Calculated properties

With PBEsol, we obtain for Sc2O2S (space group I4/mmm) an average volume per atom of 14 Å^3/atom. In the lab, Sc2O2S (P63/mmc) shows a volume of 13.43 Å³/atom (diffraction).